We ran BLYP on Ag2Cu2Al in R3m (+3.6% uniaxial strain along [0001]) (remark: doubtful: the k-mesh, or the interpolation on it, may be too coarse) and found that its density of states N(E) averaged over approximately E_F ± 0.2 eV is 0.297 states/eV per atom.
We ran PBE+U on monoclinic Li3BiCo2O6 in C2/m and found that its cell parameter a is 5.373 Å, its b is 9.337 Å, its c lattice constant is 5.248 Å and its interaxial angle β in the conventional cell is 109.3 degrees.
We ran HSE03 on orthorhombic ordered Ge0.5Si0.5O2 in Cmmm (+1.2% axial strain in the [100] direction) and found that its theoretical energy band gap is 4.34 eV.
We ran GGA-PBE on trigonal ordered Mg0.25Zn0.75O in P3m1 (-1% axial strain in the [0001] direction) and found that its mean lateral strain ε_lat is 0.312 %.
We ran revPBE on WMo7N8 in Cm (at 3 GPa) and found that its density of states N(E) averaged over approximately E_F ± 0.4 eV is 0.404 states/eV per atom.
When an isolated sheet of ZrPtS2Se2 (at the lattice parameters of ZrSnS2Se2) is calculated with DFT-LDA (remark: doubtful), the ionization potential (IP) is 5.92 eV.
We ran DFT-LDA on an isolated sheet of ordered Hf0.5Zr0.5S2 (uniaxial strain of +3.6% parallel to the shortest primitive vector) and found that its ionization potential (IP) is 6.59 eV.
We ran GGA-PBE on orthorhombic HfTa3NbC5 in Imm2 (+1.5% biaxial strain parallel to (001), zero out-of-plane strain) and found that its mean distance to the closest neighbouring atom is 2.260 Å, its minimum first-shell distance around Nb is 2.266 Å and its longest Nb–neighbour distance in the first coordination sphere is 2.289 Å.
We ran r2SCAN meta-GGA on Hf2NbO6 in P-3m1 (+1.5% biaxial strain in the (0001) plane) and found that its density of states N(E) averaged over approximately E_F ± 0.2 eV is 0.724 states/eV per atom and its mean in-plane stress (negative in compression) is 4.253 GPa.
We ran PBE+D3(BJ) on AuBr in P42/ncm (-4.5% uniaxial strain along [100]) (remark: without LO-TO splitting) and found that its ω_max(Γ) is 239 1/cm.
Measurements on In0.5Ga0.5N (alloy, wurtzite, P63mc) find a band gap of 1.75 eV (film, 295 K, optical absorption). We ran HSE06@PBE on InGaN2 in P3m1 (-0.75% uniaxial strain along [1-100]) and found that its theoretical energy band gap is 1.32 eV.
We ran PET-OMAD-S (machine-learned potential) on trigonal ordered CuAl0.25Ga0.75O2 in P-3m1 (+1.2% biaxial strain parallel to (0001)) and found that its E_strained − E_unstrained is 2.748 meV per atom and its mean in-plane stress (negative in compression) is 3.360 GPa.